Within PBEsol, ordered Ge0.5Si0.5O2 (P321) is found to have a volume of 16.9 Å³/atom.

AgGaTe2 (silver gallium ditelluride) (I-42d) was studied in PET-OMAD-S (machine-learned potential), where its volume equals 30.0 Å³/atom. As measured, it has a volume of 29.51 Å³/atom (diffraction).

Ag3Sb (Pmm2) was studied in optB88-vdW, where its volume equals 20.8 Å³/atom. In the lab, it shows a volume of 18.69 Å³/atom (diffraction).

O3-sodium nickel dioxide (R-3m) (at 5 GPa) was studied in PET-OMat-S (machine-learned potential), where its volume equals 9.9 Å³/atom. In experiments on NaNiO2 (C2/m) at ambient pressure, the volume is 9.98 Å³/atom (diffraction).

NbWTe4 (P-6m2) (+1% uniaxial strain along [1-100]) was studied in rev-vdW-DF2, where its volume equals 26.1 Å³/atom.

Within PBEsol, Nb4Zn3Al6Si3 (Pmm2) (+2% biaxial strain in the (010) plane) is found to have a volume of 15.4 Å³/atom.

Within PET-OMAD-S+D3(BJ) (machine-learned potential), Ge5SiP6 (Cm) is found to have a volume of 18.4 Å³/atom.

Within PBEsol, ordered Sn0.25Si0.25Ge0.5 (R3m) is found to have a volume of 25.0 Å³/atom.

ScIn2AlO6 (Cm) (-1% biaxial strain in the (010) plane) was studied in LDA, where its volume equals 11.3 Å³/atom.

Within r²SCAN, pyrite-type PtSb2 (Pa-3) is found to have a volume of 22.9 Å³/atom. In the lab, it shows a volume of 22.28 Å³/atom (diffraction).

Within rev-vdW-DF2, hexagonal GeSb4Te7 (P-3m1) (-1.5% biaxial strain in the (0001) plane) is found to have a volume of 31.2 Å³/atom.

Within LDA, B2 TiRu (at 3 GPa) is found to have a volume of 13.6 Å³/atom. In the lab, TiRu (Pm-3m) at ambient pressure shows a volume of 14.47 Å³/atom (diffraction).